First-principles data

## trigonal KAgBr2 (P-3m1), under biaxial strain of +1.5% in the (0001) plane, other dimensions fixed
DFT-PBEsol results
ε_s: 9.0

## rhombohedral Be3HgS2Te2 (R3m)
DFT-PBE results
remark: doubtful
ε_s: 12.2

## monoclinic ThZr2O6 (C2/m)
DFT-r2SCAN results
ε_s: 18.1

## tetragonal ordered ZnS0.5Se0.5 (P-4m2), -2.4% isotropic strain within the (001) plane
DFT-PBEsol results
ε_s: 9.5

## rock-salt CsCl (Fm-3m), +1% biaxial strain in the (001) plane
DFT-PBEsol results
ε_s: 6.3
experiment: unstrained CsCl (Pm-3m): static permittivity = 7.2

## trigonal ordered Ga0.75Al0.25P (P3m1), -2% uniaxial strain parallel to [0001]
DFT-PBEsol results
remark: doubtful
ε_s: 11.9

## hexagonal gallium phosphide, +1.5% uniaxial strain parallel to [1-100]
DFT-PBEsol results
remark: doubtful
ε_s: 12.4
experiment: unstrained GaP (zinc blende, F-43m): static permittivity = 10.97 (300 K, FTIR ellipsometry with Lyddane-Sachs-Teller relation)

## tetragonal BaSrTiO4 (I4mm)
DFT-PBEsol results
ε_s: 168.6

## rock-salt sodium iodide, +1.2% isotropic strain within the (001) plane
DFT-PBEsol results
ε_s: 7.7
experiment: unstrained NaI (NaCl type, Fm-3m): static permittivity = 7.26 (infrared reflectivity oscillator fit)

## monoclinic LiCu4BiO4 (C2)
DFT-PBEsol results
remark: doubtful
ε_s: 13.8

## ZrO2 (Pnma)
DFT-PBEsol results
ε_s: 8.0
experiment: ZrO2 (phase not stated): static permittivity = 25 (gate dielectric)

## 2H-aluminum phosphide, -1% isotropic strain within the (0001) plane
DFT-PBEsol results
ε_s: 10.6
experiment: unstrained AlP (F-43m): static permittivity = 9.8 (300 K)